First-principles data

rhombohedral lanthanum silver oxide (LaAgO₂) (space group R-3m, #166), uniaxial [0001] strain of -1% | PBEsol | lattice constant a: 3.808 Å | unit cell dimension c: 18.00 Å | ρ_calc: 6.141 g cm⁻³ | average nearest-neighbor distance ⟨dNN⟩: 2.108 Å | minimum first-shell coordination distance d_min of La: 2.413 Å | largest La–ligand distance in the first coordination shell: 2.413 Å
monoclinic hafnium zirconium titanium nitride (Hf₂ZrTi₂N₅) (space group Cm, #8), -1.2% isotropic strain within the (010) plane | PBE | largest N–ligand distance in the first coordination shell: 2.272 Å | relative change in the (010) interplanar spacing: 0.547 %
indium gallium sulfide (InGaS₂), isolated sheet, constrained to the InGaSe₂ lattice | r2SCAN | minimum optical phonon frequency ω_min at the Γ point (imaginary modes negative): 58.02 cm⁻¹
SrCaRu2O6 (space group I-42m), at 4 GPa | LDA | theoretical band-gap energy: 0.00 eV
monoclinic indium gallium aluminum phosphide (InGa₅Al₂P₈) (space group Cm, #8) | PBE | mh* (harmonic average over directions): 0.295 mₑ
WSiC2 (space group R3m) | PBEsol | cell volume per atom: 11.5 Å³/atom
VNbO4 (space group Cmmm), -1% biaxial strain in the (100) plane | PBE | net magnetic moment μ: 0.31 μB per atom
Ag5Zn8 (space group I-43m), -3% uniaxial strain along [111] | CHGNet 0.3.0 (machine-learned potential) | cell volume per atom: 16.1 Å³/atom [experiment: unstrained Ag5Zn8 (I-43m): volume 15.62 Å³/atom (diffraction)]